With HSE06 hybrid DFT, we obtain for a neutral native Sr interstitial in Ni2SrGe in P6_3/mmc, #194 (supercell size: 32 atoms) a density of electronic states g(E) within roughly 0.4 eV on either side of the Fermi level of 0.449 states/eV per atom.
With BEEF-vdW, we obtain for VMo2ZrS8 in Imm2, #44 a density of electronic states g(E) within roughly 0.4 eV on either side of the Fermi level of 0.237 states/eV per atom, a spin polarization near the Fermi level of 49.04 % and a maximum local spin moment of 0.914 Bohr magnetons.
Calculations on an Al substitutional on Fe in AuFe4Zr in F-43m, #216 (1-in-16 replacement) with HISS (remark: doubtful: the cells may be in different spin or electronic states, so their differences needn't come from the stated change) yield a density of electronic states g(E) within roughly 0.4 eV on either side of the Fermi level of 0.289 states/eV per atom, a spin polarization near the Fermi level of 2.85 %, a M_tot per cell of 41.24 Bohr magnetons and a maximum local spin moment of 3.176 Bohr magnetons.
With GGA-PBEsol, we obtain for GeCr2VSe6 in R3, #146 a density of electronic states g(E) within roughly 0.4 eV on either side of the Fermi level of 0.460 states/eV per atom, a spin polarization near the Fermi level of 68.59 % and a maximum local spin moment of 2.802 Bohr magnetons.
Calculations on Au substituting for Pt (next to 2 Ag and 10 Pt) in Pt13Ag3 in P-6m2 (1 in 26) with HSE06 hybrid DFT yield a density of electronic states g(E) within roughly 0.4 eV on either side of the Fermi level of 0.700 states/eV per atom.
Calculations on an In substitutional on Ge (site 2 of 3) in ZnPd3La2Ge4 in C222, #21 (1-in-12 replacement) with r2SCAN+SOC yield a density of electronic states g(E) within roughly 0.4 eV on either side of the Fermi level of 0.395 states/eV per atom.
With HSE06 hybrid DFT, we obtain for a Pb substitutional on Mo in o-MAX AlMo2TiC2 (1-in-16 replacement) a density of electronic states g(E) within roughly 0.4 eV on either side of the Fermi level of 0.354 states/eV per atom.
Calculations on a Rh substitutional on Ir (next to 10 Ir and 2 Ti) in Ir7Ti in Fm-3m, #225 (1-in-28 replacement) with r2SCAN meta-GGA yield a density of electronic states g(E) within roughly 0.4 eV on either side of the Fermi level of 0.708 states/eV per atom.
Calculations on TaNbSi2P2 in P4mm with GGA-PBEsol yield a density of electronic states g(E) within roughly 0.4 eV on either side of the Fermi level of 0.220 states/eV per atom.
Calculations on an Ag substitutional on Si in Nb3Si2 in P4/mbm, #127 (1-in-12 replacement) with GGA-PBEsol yield a density of electronic states g(E) within roughly 0.4 eV on either side of the Fermi level of 0.538 states/eV per atom.
With HISS, we obtain for Cu3PtLa2 in Fmmm, #69 a density of electronic states g(E) within roughly 0.4 eV on either side of the Fermi level of 0.491 states/eV per atom.
With HSE06 hybrid DFT, we obtain for a neutral Si vacancy in Sr2RuRhSi2 in P-4m2 (24-atom cell) a density of electronic states g(E) within roughly 0.4 eV on either side of the Fermi level of 0.374 states/eV per atom.
With WC, we obtain for MoNb2TaS8 in Pmm2, #25 a density of electronic states g(E) within roughly 0.4 eV on either side of the Fermi level of 0.583 states/eV per atom.
Calculations on Mg4Rh2AuCu in R-3m with r2SCAN-L yield a density of electronic states g(E) within roughly 0.4 eV on either side of the Fermi level of 0.379 states/eV per atom.
With r2SCAN meta-GGA, we obtain for orthorhombic perovskite VCaO3 a density of electronic states g(E) within roughly 0.4 eV on either side of the Fermi level of 0.369 states/eV per atom.
Calculations on a neutral Si monovacancy (site 5 of 5) in Si5C in Cmc2_1, #36 (supercell size: 60 atoms) with BEEF-vdW yield a density of electronic states g(E) within roughly 0.4 eV on either side of the Fermi level of 0.073 states/eV per atom.
With r2SCAN meta-GGA, we obtain for U3As4 in I-43d, #220 a density of electronic states g(E) within roughly 0.4 eV on either side of the Fermi level of 0.935 states/eV per atom, a spin polarization near the Fermi level of 89.53 % and a maximum local spin moment of 2.056 Bohr magnetons. When it is measured, the ordered moment is 1.85 μB (single crystal, for U, 4 K, magnetisation along the [111] easy axis).
With GGA-PBEsol, we obtain for As substituting for Al in V2AlC MAX phase in P63/mmc (1 in 8) a density of electronic states g(E) within roughly 0.4 eV on either side of the Fermi level of 0.567 states/eV per atom.
With N12-SX, we obtain for a neutral Sn-on-Pt antisite in Ta6PtSn in Pm-3 (32-atom cell) a density of electronic states g(E) within roughly 0.4 eV on either side of the Fermi level of 0.731 states/eV per atom.
Calculations on Sn3Sc4Y2O2 in I4/mmm, #139 with vdW-DF2 yield a density of electronic states g(E) within roughly 0.4 eV on either side of the Fermi level of 0.555 states/eV per atom.
With GGA-PBEsol, we obtain for a neutral Ir monovacancy (site 2 of 2) in Al4CuIr3 in P4/mmm, #123 (supercell size: 32 atoms) a density of electronic states g(E) within roughly 0.4 eV on either side of the Fermi level of 0.235 states/eV per atom.
With r2SCAN+SOC, we obtain for a Sn substitutional on In in In3Sc10Te3 in P-62m, #189 (1-in-6 replacement) a density of electronic states g(E) within roughly 0.4 eV on either side of the Fermi level of 0.778 states/eV per atom.
Calculations on Ga5Ba6N in R-3c, #167 with HLE17 yield a density of electronic states g(E) within roughly 0.4 eV on either side of the Fermi level of 0.484 states/eV per atom.
Calculations on a S substitutional on N in Hf2CN in I4_1/amd, #141 (1-in-8 replacement) with r2SCAN meta-GGA yield a density of electronic states g(E) within roughly 0.4 eV on either side of the Fermi level of 0.217 states/eV per atom.